Computed values

Calculations on the (01-18) surface of Bi2SeS2 in R3m with r²SCAN+D4 yield a surface energy γ of 0.37 J m⁻². With r²SCAN+rVV10, we obtain for the (211) surface of antiperovskite Sr3SnO in Pm-3m a work function φ of 2.24 eV. Calculations on Sc$_3$B$_4$ in Immm, orthorhombic with r²SCAN+rVV10 yield a volume per atom of 11.9 Å³/atom. Calculations on Au$_4$Ca$_3$ in R$\bar{3}$, rhombohedral with r²SCAN yield an E$_f$ of -0.82 eV atom⁻¹. With the study of a defect in HSE06 (with r²SCAN's lattice and size correction), we obtain for the point defect Ni$_{\mathrm{i}}$ in scheelite-type VScO$_4$ an E$_C$ − E$_D$ (HSE06) of 1.51 eV and a deepest defect transition level measured from the nearer of the VBM and CBM (HSE06) of 1.71 eV. With r²SCAN, we obtain for Ra2Ac2O5 in Cmce a hole polaron level depth (ε$_{pol}$ − E$_{VBM}$) of 1.36 eV and a hole self-trapping energy of 0.473 eV. Calculations on Ti$_5$N$_2$ in C2/c, monoclinic with a learned potential, quasi-harmonic to first order, on a structure that the potential relaxed and DFT didn't yield a direction-averaged linear CTE at 300 K (MLIP) of 5.5 ×10⁻⁶ K⁻¹, an average coefficient of linear thermal expansion between 300 and 1000 K from a machine-learned interatomic potential of 6.6 ×10⁻⁶ K⁻¹, an average Grüneisen parameter at 300 K from a machine-learning potential of 1.16 and a thermal pressure coefficient αK_T at 300 K (MLIP) of 2.90 MPa/K. Calculations on the (201) facet of Ga$_2$Ca$_3$Ge$_3$ in Pnma, orthorhombic with r²SCAN yield a surface energy γ of 0.89 J m⁻². With HSE, we obtain for double perovskite MgPb$_2$TeO$_6$ in Fm$\bar{3}$m, cubic a net magnetization of 0.00 Bohr magnetons per atom. With r²SCAN+rVV10, we obtain for InSc$_3$S$_6$ in I4$_1$/amd, tetragonal an E$_f$ of -1.84 eV atom⁻¹. Calculations on a neutral Sn vacancy in BaAgInSn2 in I4mm (Sn-rich) with r²SCAN+rVV10 yield a formation energy of 1.08 eV. With r²SCAN+D4, we obtain for 1T'-TaTe$_2$ in C2/m, monoclinic a volume per atom of 27.1 Å³/atom. In experiments on it, the volume is 26.32 Å³/atom (diffraction). Calculations on Ba2Sb3 in P21/c with r²SCAN+rVV10 yield a shear modulus of 18 GPa and a Young modulus of 45 GPa. With r²SCAN, we obtain for the (101) facet of IrMnSi in Pnma, orthorhombic a work function φ of 4.33 eV. Calculations on Ti$_{11}$O$_{18}$ in P1, triclinic with r²SCAN (remark: the magnetic order is undecided) yield a maximum on-site magnetic moment of 0.13 μ_B, a μ$_{0M}$ of 0.01 T, an absolute value of the spin polarization at E$_F$ of 10 % and an energy by which FM order is favored over the best competing order of 1 meV per magnetic atom. Calculations on Al$_5$Ag$_2$ in R$\bar{3}$m, rhombohedral with r²SCAN yield a calculated density of 5.10 g/cm^3, a ΔE vs. competing phases of 13 meV per atom, a crystal binding energy relative to isolated atoms of 3.40 eV atom⁻¹ and a total DOS at the Fermi energy of 0.35 per eV per atom.